DFT results

When Ge4P5N3 [R3] is calculated with PET-OMAD-S (machine-learned potential), the Debye temperature ΘD from the average sound velocity is 409.8 K. We ran GGA-PBEsol on VW₂Si₆ [#21] and found that its Debye temperature ΘD from the average sound velocity is 625.5 K. When AlAgCa₂S₄ [#121] is calculated with GGA-PBEsol, the Debye temperature ΘD from the average sound velocity is 153.2 K. When InZnSc₂ [#123] is calculated with HSE, the Debye temperature ΘD from the average sound velocity is 349.3 K. We ran r²SCAN on CaBa₂B₂Se₄O₂ [#2] and found that its Debye temperature ΘD from the average sound velocity is 237.8 K. When InTe [#71] is calculated with GGA-PBEsol, the Debye temperature ΘD from the average sound velocity is 208.5 K. Experimentally, InTe (I4/mcm) has a Debye temperature of 169 K (single crystal, calorimetric, T^3 term of the specific heat). When ZrTlS₂Cl [#11] is calculated with GGA-PBEsol, the Debye temperature ΘD from the average sound velocity is 174.3 K. When Zn3CdO4 [Pmmm] is calculated with GGA-PBEsol, the Debye temperature ΘD from the average sound velocity is 436.7 K. When Ni₃W [#139] is calculated with GGA-PBEsol, the Debye temperature ΘD from the average sound velocity is 433.1 K. When Rb2NaInI2Cl2 [P2/m] is calculated with HSEsol, the Debye temperature ΘD from the average sound velocity is 136.2 K. When Ag₂RuW [#38] is calculated with GGA-PBEsol, the Debye temperature ΘD from the average sound velocity is 284.9 K. We ran LDA+SOC on CaMgPH [P4/nmm] and found that its Debye temperature ΘD from the average sound velocity is 488.3 K. We ran MACE-MPA-0+D3(BJ) (machine-learned potential) on CdHg2Se3 [Cmc21] and found that its Debye temperature ΘD from the average sound velocity is 131.8 K. We ran HISS on BiMgO₃ [#148] and found that its Debye temperature ΘD from the average sound velocity is 468.2 K. We ran vdW-DF3-opt2 on Ca2MgTe3 [P-3m1] and found that its Debye temperature ΘD from the average sound velocity is 256.7 K. We ran GGA-PBEsol on NiTaB₄ [#65] and found that its Debye temperature ΘD from the average sound velocity is 614.8 K. We ran GGA-PBEsol on K2InScS4 [P-3m1] and found that its Debye temperature ΘD from the average sound velocity is 345.4 K. When Na₃KCs₂F₆ [#5] is calculated with GGA-PBEsol, the Debye temperature ΘD from the average sound velocity is 243.3 K. We ran GGA-PBEsol on AuSc₂Mg [#123] and found that its Debye temperature ΘD from the average sound velocity is 290.5 K. When Zn₂CdMgS₄ [#121] is calculated with GGA-PBEsol, the Debye temperature ΘD from the average sound velocity is 302.4 K. We ran GGA-PBEsol on Ir2CuAl [P4mm] and found that its Debye temperature ΘD from the average sound velocity is 366.5 K. When InScOSe₂ [#129] is calculated with GGA-PBEsol, the Debye temperature ΘD from the average sound velocity is 250.1 K. We ran rev-vdW-DF2 on In₂S₂Se [#71] and found that its Debye temperature ΘD from the average sound velocity is 246.8 K. We ran vdW-DF-C09 on CsSnH [P21/m] and found that its Debye temperature ΘD from the average sound velocity is 125.4 K.